DFT results

Crystal; Space group; Case; Functional; Result
Li3LaPd2; P6/mmm; (10-13) surface; r2SCAN meta-GGA; γ_surf 0.87 J/m²
GeLa2Ni4Sb3; P-4m2; (101) face, spin-unpolarized; r2SCAN meta-GGA; γ_surf 1.07 J/m²
Fe6Ga6Sm; Immm; -; r2SCAN meta-GGA; "Wulff shape elongation 1.019; flatness of the equilibrium crystal shape 1.01; percentage area of the main crystallographic form in the equilibrium habit 21 %; area-weighted mean surface energy from the Wulff construction 1.67 J/m²; 5 nm particle formation energy -0.075 eV/atom; sphericity of the Wulff shape 0.95"
CdMg2S3; Cmc21; -; a hybrid's calculation of manganese's light (HSE06 ΔSCF on r2SCAN+U's structure, scaled to measurement); E_em(Mn²⁺) 2.199 eV
AuGaSr; Pnma; -; r2SCAN+rVV10; "density ρ 8.48 g/cc; decomposition energy (negative if stable) 22 meV per atom; E_coh 3.62 eV/atom; DOS(E_F) 0.43 per eV per atom"
Hf3Rb2Te6; C2/m; -; r2SCAN+rVV10; "density ρ 6.52 g/cc; decomposition energy (negative if stable) 3 meV per atom; E_coh 4.41 eV/atom; DOS(E_F) 0.39 per eV per atom"
Ag16Cd7MoO32Si8; P1; -; HSE06 hybrid DFT; computed VBM–CBM gap 0.83 eV
Cu3Sb4V2; P63/mmc; -; r2SCAN meta-GGA; enthalpy of formation -0.09 eV/atom